DFT results

r²SCAN run on LaNiO3 (R-3c) finished: volume = 11.1 Å³ per atom [experiment: volume 11.25 Å³/atom (diffraction)]
LDA run on Hf3Zr (No. 25), 0.5 GPa finished: volume = 20.9 Å³ per atom
PBE+D3(BJ) run on Ga4Se3S (No. 156), +1% [1-100] uniaxial strain finished: volume = 23.9 Å³ per atom
GGA-PBEsol run on SnTiO2Se (Pmm2), at 10 GPa finished: volume = 14.6 Å³ per atom
GGA-PBEsol run on LiFeMn2O6 (No. 146) finished: volume = 9.1 Å³ per atom
GGA-PBE run on VMoSiN (No. 160), 1.5 GPa finished: volume = 11.8 Å³ per atom
PW91 run on Sc3PbC (Pm-3m), +1.5% biaxial strain in the (001) plane finished: volume = 19.5 Å³ per atom
MACE-MPA-0 (machine-learned potential) run on titanium(III) nitride finished: volume = 9.5 Å³ per atom [experiment: volume 9.51 Å³/atom (diffraction)]